Formula & Symmetry & System & experimental value & Method & Remark & Volume [Å³ per atom] \\
\hline
Ce$_{3}$Ga & Pm-3m, no. 221 & under 1.5 GPa pressure & - & DFT-LDA & - & 21.9 \\
BaPb$_{2}$Bi$_{2}$ & P-3m1, no. 164 & - & - & DFT-LDA & - & 36.5 \\
RuCoAl$_{2}$ & P4/mmm, no. 123 & - & - & SevenNet-0 (machine-learned potential) & - & 12.7 \\
WC-type VN & P-6m2 & - & VN (Fm-3m): volume 8.82 Å³/atom (293 K, diffraction) & WC & - & 8.5 \\
BaSrTiHfO6 & I-4 & +1% biaxial strain in the (110) plane & - & DFT (PBEsol) & - & 13.2 \\
ZrSi$_{2}$O$_{6}$ & C222, no. 21 & (010) in-plane biaxial strain of +4.5% & - & DFT (PBE) & - & 18.0 \\
ordered Mg$_{0.5}$Zn$_{0.5}$O & P3m1, no. 156 & (0001) in-plane biaxial strain of +2.4% & - & DFT (PBE) & - & 12.5 \\
ordered InP$_{0.5}$As$_{0.5}$ & P-4m2, no. 115 & under 1 GPa pressure & - & DFT-LDA & - & 25.5 \\
ordered InSb$_{0.8}$As$_{0.2}$ & R3m, no. 160 & - & - & vdW-DF-cx & - & 34.3 \\
Ag$_{8}$Cu$_{7}$Al & P3m1, no. 156 & uniaxially strained by +1.5% along [11-20] & - & DFT (PBE) & - & 15.3 \\
PbSnSTe & P4/mmm & - & - & DFT (PBE) & - & 30.4 \\
Ti$_{2}$IrPtSi$_{4}$ & Pm, no. 6 & (100) in-plane biaxial strain of +1.5% & - & DFT-LDA & - & 14.1 \\
ordered Sn$_{0.125}$Si$_{0.875}$ & R3, no. 146 & - & - & PET-OMat-S (machine-learned potential) & - & 19.9 \\
FeCo$_{3}$ & Cmmm, no. 65 & uniaxially strained by +2.25% along [001] & - & BLYP & - & 11.7 \\
Sn$_{4}$GeSi$_{7}$ & Pm, no. 6 & (001) in-plane biaxial strain of -2% & - & PET-OMAD-S (machine-learned potential) & - & 23.8 \\
Zr$_{2}$NbHfSi$_{4}$ & Pm, no. 6 & - & - & PET-OMat-S (machine-learned potential) & - & 17.0 \\
Ba$_{3}$Ti$_{2}$PbO$_{9}$ & Cmmm, no. 65 & - & - & WC & - & 13.7 \\
ordered Si$_{0.5}$Ge$_{0.5}$ & Imm2, no. 44 & (100) in-plane biaxial strain of -0.75% & - & DFT (PBEsol) & - & 21.2 \\
Sn$_{7}$Si$_{5}$ & P3m1, no. 156 & uniaxially strained by -2.4% along [11-20] & - & SevenNet-l3i5 (machine-learned potential) & - & 28.7 \\
rock-salt TaC & Fm-3m & +1.5% uniaxial strain along [001] & unstrained TaC (Fm-3m): volume 11.04 Å³/atom (diffraction) & DFT (PBEsol) & - & 11.1 \\
MgSc$_{2}$Se$_{4}$ spinel & - & - & - & PET-OMat-S (machine-learned potential) & - & 25.4 \\
Zn$_{2}$PI & R3m, no. 160 & under 1.5 GPa pressure & - & PET-MAD-S 1.6+D3(BJ) (machine-learned potential) & - & 24.1 \\
Li6CdZn & R-3m & -2.4% biaxial strain in the (0001) plane & - & TPSS & - & 16.7 \\
VSe & Fm-3m, no. 225 & - & VSe (P63/mmc): volume 16.59 Å³/atom (diffraction) & WC & not the ground state & 17.8 \\
ordered Mg$_{0.5}$Hg$_{0.5}$O & P3m1, no. 156 & - & - & DFT-LDA & - & 14.1 \\
Cu$_{3}$Ni$_{3}$In$_{2}$Sb$_{2}$ & Pmm2, no. 25 & (001) in-plane biaxial strain of -2.4% & - & PET-MAD-S 1.6 (machine-learned potential) & - & 15.8 \\
MgZn$_{2}$Te$_{3}$ & P3m1, no. 156 & under 2 GPa pressure & - & MACE-MPA-0 (machine-learned potential) & - & 30.1 \\
BaGa$_{2}$H$_{2}$ & P-3m1, no. 164 & - & volume 17.40 Å³/atom (diffraction) & PET-MAD-S 1.6 (machine-learned potential) & - & 17.5 \\
ordered Si$_{0.1875}$Ge$_{0.8125}$ & P3m1, no. 156 & - & - & DFT (PBE) & - & 23.1 \\
corundum-type V$_{2}$O$_{3}$ & - & spin-unpolarized & V2O3 (R-3c): volume 9.91 Å³/atom (diffraction) & DFT (PBE) & - & 9.6 \\
Ge-I & - & - & volume 22.63 Å³/atom (diffraction) & r2SCAN meta-GGA & - & 22.9 \\
Mn$_{6}$ZnGeC$_{2}$ & P4/mmm, no. 123 & - & - & SevenNet-l3i5 (machine-learned potential) & - & 11.2 \\